Calculated properties

crystal; symmetry; system; method; remark; result; measured
Sn5Si7; Cm; -; PET-OMat-S (machine-learned potential); -; "VRH shear modulus G 33.40 GPa; polycrystalline Young's modulus (Hill) 83.54 GPa; νH 0.251; Vickers hardness (empirical model) 5.044 GPa; longitudinal wave velocity of the polycrystalline aggregate 4.913 km/s; transverse wave speed cT in a polycrystalline solid 2.835 km/s"; -
WMoS2Se2; P3m1; +1.5% biaxial strain in the (0001) plane, other dimensions held; GFN1-xTB (tight binding); -; average electron effective mass 0.88 mₑ; -
PbSi3CGe3; Pmm2; -; PET-OMAD-S (machine-learned potential); -; "VRH shear modulus G 40.75 GPa; polycrystalline Young's modulus (Hill) 104.1 GPa"; -
strontium aluminum tantalate; C2/m; -; HSEsol; -; theoretical min. direct gap 5.111 eV; -
ordered Ge0.125Si0.875C; P3m1; +1.5% uniaxial deformation along [0001]; GGA-PBE; -; volume 10.8 Å³/atom; -
Ti3CN2; P-3m1; +1.5% (0001) biaxial strain; r²SCAN; -; theoretical energy gap 0.00 eV; -
Ni2Pd3PtSi3; Amm2; -; GGA-PBEsol; -; "unit-cell parameter a 3.521 Å; lattice parameter b 10.57 Å; cell parameter along the c axis 6.276 Å; mass per unit volume 10.18 g cm⁻³; average nearest-neighbor distance 2.357 Å; shortest Ni–X distance (X in the first shell) 2.302 Å"; -
WMnSb2; P-3m1; cell parameters taken from VWSb2; GGA-PBE; -; net magnetization 0.41 μB per atom; -
Ir5B4; P6_3/mmc; +2% (0001) biaxial strain; GGA-PBEsol; -; volume 11.1 Å³/atom; -
Ta5HfC6; P-3m1; -; revPBE; doubtful: it includes the strain energy of another functional's geometry; heat of formation -0.72 eV atom⁻¹; -
Sn3HfS8; P-4m2; -; GGA-PBEsol; -; "mass per unit volume 5.019 g cm⁻³; average nearest-neighbor distance 2.485 Å; unit-cell parameter a 4.256 Å; cell parameter along the c axis 14.45 Å; average of the 2 shortest interatomic distances from the S site 2.485 Å"; -
AlIrRuTi; P4mm; +3% uniaxial deformation along [001]; HSE03; -; theoretical energy gap 0.00 eV; -
dinickel germanide; P6_3/mmc; -; LDA; -; mean density of states in a window of roughly ±0.2 eV centred on EF 0.597 states/eV per atom; -
Zr2N2O; P1; -4.5% uniaxial strain along [001]; HSE06@PBE; -; theoretical min. direct gap 3.135 eV; -
Al2CuRuNi2; P-4m2; at 20 GPa; TPSS; -; mean density of states in a window of roughly ±0.2 eV centred on EF 0.731 states/eV per atom; -
NiPdPtFe3; Amm2; +0.8% uniaxial deformation along [100]; GGA-PBE; -; "first-shell Fe bond distance (max.) 2.832 Å; mean ε_trans -0.212 %"; -
MgHg4SeTe4; I-4; -0.75% uniaxial deformation along [110]; MACE-MPA-0 (machine-learned potential); -; volume 35.2 Å³/atom; -
SnTiSSe3; -; 2D form; HSE; -; theoretical energy gap 0.00 eV; -
hexagonal dichromium nitride; -; -; r2SCAN+rVV10; -; mean density of states in a window of roughly ±0.2 eV centred on EF 0.954 states/eV per atom; -
ZrMoS4; P-6m2; -2.4% biaxial strain in the (0001) plane, other dimensions held; PBE+D3(BJ); -; "average nearest-neighbor distance 2.464 Å; shortest Zr–X distance (X in the first shell) 2.506 Å; first-shell Zr bond distance (max.) 2.506 Å"; -
corundum-type chromia; -; +0.5% (0001) biaxial strain; GGA-PBEsol; -; "unit-cell parameter a 4.878 Å; cell parameter along the c axis 13.67 Å; mass per unit volume 5.375 g cm⁻³; average nearest-neighbor distance 1.945 Å; shortest O–X distance (X in the first shell) 1.945 Å; first-shell O bond distance (max.) 2.002 Å"; unstrained Cr2O3 (corundum, R-3c): a = 4.94, c = 13.57 Å, density 5.21 g/cm³
CuIr; Cmmm; cell parameters taken from CoCu; vdW-DF-C09; -; "mean density of states in a window of roughly ±0.2 eV centred on EF 0.874 states/eV per atom; average Fermi velocity 4.545 10⁵ m/s"; -
Al2YLaO6; P-3m1; -; MACE-MPA-0+D3(BJ) (machine-learned potential); -; volume 12.6 Å³/atom; -
hafnium diselenide; -; 2D form, cell parameters taken from HfS2; HSE03; -; ionization energy 5.60 eV; -
V2Cr2BaO8; P1; -; PBE+U; -; volume 13.7 Å³/atom; -
AlGaIn2S6; R3; -; RPBE; -; volume 21.1 Å³/atom; -
B20 nickel monosilicide; -; -; GGA-PBE; -; volume 11.5 Å³/atom; NiSi (Pnma): volume 12.10 Å³/atom (diffraction)
Al5P2As3; R3m; -; HSE03; -; theoretical min. direct gap 2.819 eV; -
Cd2Co2N; Cmmm; -; GGA-PBEsol; not the ground state; "mean density of states in a window of roughly ±0.4 eV centred on EF 0.969 states/eV per atom; largest atomic spin magnetic moment 0.002 Bohr magnetons"; -
Bi2NaRbF8; P2/m; -; GGA-PBEsol; doubtful; average electron effective mass 1.41 mₑ; -
molybdenum diselenide; -; 2D form, uniaxially strained by +0.5% along a shortest lattice vector; GGA-PBEsol; -; lowest Γ-point phonon frequency excluding acoustic modes (imaginary reported as negative) 167.6 cm⁻¹; -
PtHfS2Se2; Pm; -3% axial strain along [010] at fixed cross-section; GW (G0W0@PBE); -; theoretical min. direct gap 1.112 eV; -